With DD-r2SCANH with spin-orbit coupling, we obtain for Ag6F3IMo2O7 [P3m1, No. 156] a theoretical band gap of 3.59 eV.
Calculations on Ba3SiO5 [I4/mcm] with HSE06 yield a theoretical band gap of 5.01 eV.
With r2SCAN, we obtain for Lu3O2P3Zn2 [P3m1, No. 156] a theoretical band gap of 0.79 eV.
In experiments on AsOYZn (P4/nmm), the band gap is 1.9 eV (optical). Calculations on AsOYZn [R-3m, No. 166] with HSE06 yield a theoretical band gap of 1.50 eV.
In experiments on BeAl2O4 (chrysoberyl, Pnma), the band gap is 9.0 eV (single crystal). With DD-r2SCANH, we obtain for BeAl2O4 [Fd-3m] a theoretical band gap of 10.77 eV.
With r2SCAN+U, we obtain for F3FeRb [Cmmm, No. 65] a theoretical band gap of 3.36 eV.